First-principles data

r2SCAN+rVV10 predicts that orthorhombic Sc$_{3}$PS$_{3}$ (space group Pmmm) has a volume of 20.3 Å³ per atom.
r2SCAN gives monoclinic Ag$_{3}$BCl$_{6}$ (space group C2/m) a theoretical least direct gap of 2.51 eV.
r2SCAN predicts that HfMn6GaGe5 (space group P6mm) has a density of 8.51 g/cm³, an energy above competing phases of 30 meV/atom, a cohesive energy of 3.94 eV/atom and a states at Fermi level of 0.31 per eV per atom.
r2SCAN+D4 gives monoclinic LiH$_{2}$PO$_{4}$·H$_{2}$O (space group P2$_{1}$) an energy of formation of -1.71 eV per atom.
r2SCAN+U gives Mn2FeF6 (space group Pnnm) a volume of 12.9 Å³ per atom.
r2SCAN+rVV10 predicts that triclinic ZrSeCl (space group P$\bar{1}$) has an energy of formation of -1.75 eV per atom.
Experiment gives CuBr (γ, F-43m) a density of 5.137 g/cm³ (289 K, pycnometry). r2SCAN+D4 predicts that rhombohedral CuBr (copper(I) bromide) (space group R3m) has a density of 6.06 g/cm³ and an energy above competing phases of 119 meV/atom.
As measured, MnBr2 (P-3m1) has a band gap of 4.4 eV (film, 1 layer, 1.7 K, scanning tunnelling spectroscopy). r2SCAN+U+rVV10 predicts that orthorhombic MnBr$_{2}$ (manganese(II) bromide) (space group Pnnm) has a theoretical least direct gap of 3.50 eV.
r2SCAN+U predicts that BaFeSi4O10 (space group P4/ncc) has a theoretical band gap of 3.62 eV.
r2SCAN gives Ge2(CN2)N2 (space group Pc) a shear modulus of 36 GPa and a Young's modulus of 89 GPa.
r2SCAN+rVV10 gives rhombohedral PdICl (space group R$\bar{3}$) an energy of formation of -0.48 eV per atom.
r2SCAN gives tetragonal K$_{2}$ICl$_{2}$ (space group I4/m) an energy of formation of -1.71 eV per atom.
r2SCAN+rVV10 gives hexagonal Tl$_{3}$VCl$_{5}$ (space group P6$_{3}$/mcm) a density of 6.00 g/cm³, an energy above competing phases of 48 meV/atom and a cohesive energy of 3.43 eV/atom.
r2SCAN gives tetragonal MgMnSi (space group P4/nmm) a volume of 17.5 Å³ per atom.
r2SCAN+rVV10 predicts that orthorhombic KAgTe (space group Pnma) has a density of 5.36 g/cm³, an energy above competing phases of 12 meV/atom and a cohesive energy of 2.93 eV/atom.
r2SCAN+rVV10 gives rhombohedral LiTbS$_{2}$ (space group R$\bar{3}$m) a volume of 20.3 Å³ per atom.
r2SCAN+rVV10 predicts that Cs2KP7 (space group Cm) has an energy of formation of -0.48 eV per atom.
PBE gives hexagonal Mg$_{2}$NiSi (space group P6$_{3}$/mmc) a density of 3.24 g/cm³, an energy above competing phases of 152 meV/atom, a cohesive energy of 3.26 eV/atom and a states at Fermi level of 0.56 per eV per atom.
r2SCAN+rVV10 gives tetragonal BiPtI (space group P4$_{2}$/mmc) an energy of formation of -0.29 eV per atom.
r2SCAN predicts that rhombohedral La$_{4}$Ti$_{3}$O$_{12}$ (space group R$\bar{3}$) has an energy of formation of -3.65 eV per atom.
Measurements on FeAl3 (monoclinic, C2/m) find a density of 3.95 g/cm³. r2SCAN gives FeAl3 (space group P63/mmc) a density of 4.04 g/cm³, an energy above competing phases of 27 meV/atom, a cohesive energy of 4.06 eV/atom and a states at Fermi level of 0.34 per eV per atom.
r2SCAN gives monoclinic Sr$_{2}$HgWO$_{6}$ (space group P2$_{1}$/c) a volume of 14.2 Å³ per atom.
r2SCAN+D4 predicts that triclinic C$_{6}$H$_{3}$N$_{2}$Cl (space group P1) has a density of 1.55 g/cm³ and an energy above competing phases of 520 meV/atom.
r2SCAN+rVV10 gives trigonal Ca$_{2}$CdS$_{3}$ (space group P$\bar{3}$m1) an energy of formation of -1.89 eV per atom.
r2SCANh predicts that olivine-type Mg$_{2}$SiSe$_{4}$ has a volume of 23.3 Å³ per atom.
a learned potential, on a structure that the potential relaxed and DFT didn't gives monoclinic Li$_{4}$CrN$_{3}$ (space group C2/m) a volume by a learned potential, on a structure that it relaxed and DFT didn't of 9.90 Å³ per atom, a formation energy by a learned potential, on a structure that it relaxed and DFT didn't of -0.639 eV per atom and an energy above rivals by a learned potential, on a structure that it relaxed and DFT didn't of 33 meV per atom.
r2SCAN gives tetragonal KPt$_{2}$B (space group I4/mmm) an energy of formation of -0.30 eV per atom.
r2SCAN predicts that orthorhombic Mn$_{2}$RhGa (space group Pmmn) has a largest atomic moment of 3.77 μB, a magnetisation of 0.00 T, a size of the spin polarisation at Fermi level of 0.0 % and a lead of parallel spins over the best other order of -33 meV per magnetic atom.
In experiments on BiSeI (Pnma), the formation enthalpy is -27.2 kcal/mol (vapour pressure measurement). vdW-DF3-opt2 predicts that tetragonal BiSeI (bismuth selenoiodide) (space group P4/nmm) has an energy of formation of -0.32 eV per atom.
r2SCAN+rVV10 gives rhombohedral Cr$_{2}$CF$_{2}$ (space group R3m) a theoretical band gap of 1.77 eV.
r2SCAN gives cubic Ta$_{3}$Pt (space group Pm$\bar{3}$n) a net moment of 0.00 μB per atom.
PBE gives Gd9O6N5 (space group P2/m) a density of 8.38 g/cm³, an energy above competing phases of 78 meV/atom and a cohesive energy of 6.35 eV/atom.